Calculated properties

GaSb(110) surface, 13.0 Å thin film / rSCAN / conduction band minimum below the vacuum level 4.11 eV [observed: electron affinity 4.06 eV (single crystal, (110) face, photoelectric threshold minus gap)]
Al3CuTi [P3m1] / PET-OMat-S (machine-learned potential) / lowest zone-center optical phonon frequency (negative if imaginary) 126.0 cm⁻¹
FeSe [P4/nmm], atomically thin sheet, number of layers: 1 / MACE-MPA-0 (machine-learned potential) (remark: doubtful: it includes the strain energy of another functional's geometry) / formation energy from the elements -0.23 eV per atom
gamma-Ge3N4 [Fd-3m], Ga substituting for Ge (4-fold site), 1 in 12 / DFT (LDA) (remark: doubtful: the moment doesn't fit the electron count, so bands are partly filled on this k-mesh) / net spin magnetisation per cell 0.886 μB / max. atomic spin moment ms 0.072 μB
HfNBr, S substituting for Br in a sheet, 1 in 8 / DFT-PBEsol (remark: doubtful) / net spin magnetisation per cell 0.251 μB / max. atomic spin moment ms 0.070 μB
Ge6S2SeTe3 [P1], sulfur-site phosphorus (PS) (site 1 of 2), 1 in every 4 substituted / DFT-PBEsol / lattice parameter along the a axis 3.962 Å / unit-cell parameter b 6.794 Å / c-axis length 10.84 Å / mean dopant-site bond length (CN = 3) 2.519 Å / volumetric strain based on volume per atom -1.599 %
Fe(001) surface [Im-3m], 13.8 Å thin film / DFT-PBEsol / work function 3.58 eV [observed: work function 4.67 eV ((001) face)]
Al2CoCuRu2(100) surface [Cmmm], 8.2 Å thin film / DFT-PBE / average nearest-neighbor distance 2.525 Å / extent of the slab's atomic coordinates along the surface normal 6.415 Å / smallest interatomic separation 2.474 Å